AlBNP (P3m1, trigonal)
functional: MACE-MPA-0 (machine-learned potential)
energy of formation: -0.71 eV per atom

Al2AsP (P-4m2), 4 + 4 superlattice
functional: DFT (PBE)
volume: 22.2 Å³ per atom

orthorhombic HfTiWMoSi4 (Pmm2), 1 + 1 superlattice
functional: PET-MAD-S 1.6 (machine-learned potential)
bulk modulus: 153 GPa

SnSb$_{2}$Te$_{4}$, sheet, two stacked monolayers, same orientation, tellurium above deeper-lying tellurium
functional: DFT-LDA
ionization potential: 4.96 eV

TaAg (P4/nmm, tetragonal)
functional: PET-OMAD-S (machine-learned potential)
energy of formation: 0.24 eV per atom

CdI$_{2}$, sheet, 180°-twisted bilayer, I-on-I stacking
functional: r2SCAN meta-GGA
ionization potential: 6.58 eV

WN (P6$_{3}$/mmc, hexagonal)
functional: LDA (VWN)
calculated band gap: 0.00 eV

PtSe2, sheet, two layers, turned 180°, Se over a deeper Se
functional: DFT-LDA
remark: doubtful
ionization potential: 5.11 eV

SnGe$_{3}$S$_{4}$ (Pm, monoclinic)
functional: DFT-LDA
remark: doubtful: it includes the strain energy of another functional's geometry
energy of formation: -0.39 eV per atom

AgAuYTlO$_{4}$ (P$\bar{6}$m2, hexagonal), superlattice period 2 + 2
functional: AM05
remark: doubtful
density of states within about 0.4 eV of the Fermi level: 0.104 states/eV per atom

LiGaS$_{2}$ (P$\bar{3}$m1, trigonal)
functional: DFT-LDA
volume: 15.6 Å³ per atom
experiment: LiGaS2 (Pna21): volume 20.01 Å³/atom (diffraction)

SnSiCS, sheet, bilayer, parallel stacking, Sn over Sn
functional: DFT-LDA
remark: doubtful
ionization potential: 3.70 eV